According to r2SCAN+D3(BJ), In₅AlN₄P₂ (Cm) (remark: doubtful: it includes the strain energy of another functional's geometry) has a heat of formation of -0.24 eV/atom.
According to DFT (PBEsol), PbCdTe2 (Fd-3m) has a heat of formation of -0.31 eV/atom.
According to PBEsol+D3, ordered GaSe₀.₇₅S₀.₂₅ (P3m1) has a heat of formation of -0.60 eV/atom.
At the DFT (PBEsol) level, PdSe₂ (P6₃/mmc) (remark: doubtful: it includes the strain energy of another functional's geometry) shows a heat of formation of -0.06 eV/atom.
At the SevenNet-l3i5 (machine-learned potential) level, MoAs (P6₃/mmc) shows a heat of formation of -0.15 eV/atom.
According to DFT (PBEsol), B2 PdIn has a heat of formation of -0.52 eV/atom. In experiments on PdIn (Pm-3m), the formation enthalpy is -122.8 kJ/mol (powder, 320 K, liquid-tin solution calorimetry).
According to DFT (r2SCAN), Ga₂AlSbAs₂ (I4̄m2) has a heat of formation of -0.41 eV/atom.
At the DFT (PBEsol) level, an isolated sheet of GeSSe shows a heat of formation of -0.20 eV/atom.
According to DFT (PBE), BaSrTi₂O₆ (P4/mmm) (remark: doubtful: it includes the strain energy of another functional's geometry) has a heat of formation of -3.11 eV/atom.
At the PBE+D3(BJ) level, WSSe (R3m) shows a heat of formation of -0.74 eV/atom.
According to DFT (PBE), PbHfO₂F₂ (R3m) has a heat of formation of -2.81 eV/atom.
According to MACE-MPA-0 (machine-learned potential), SiC (P3m1) (remark: doubtful: it relaxed to a cell whose proportions differ from the given one's by over 8%) has a heat of formation of 0.46 eV/atom. In experiments on SiC (cubic, F-43m), the formation enthalpy is -0.347 eV/atom (298 K).
At the r2SCAN+rVV10 level, Y₃Ag₂AuMg₃ (Amm2) (remark: doubtful: it includes the strain energy of another functional's geometry) shows a heat of formation of -0.23 eV/atom.
According to PET-OMat-S (machine-learned potential), MnZnTe₂ (R3m) (remark: not the ground state) has a heat of formation of -0.29 eV/atom.
According to DFT (PBE), GaNbO₄ (P2₁/c) (remark: doubtful: it includes the strain energy of another functional's geometry) has a heat of formation of -2.07 eV/atom.
At the SevenNet-0 (machine-learned potential) level, Au₅AgSn₆ (P3̄m1) shows a heat of formation of -0.17 eV/atom.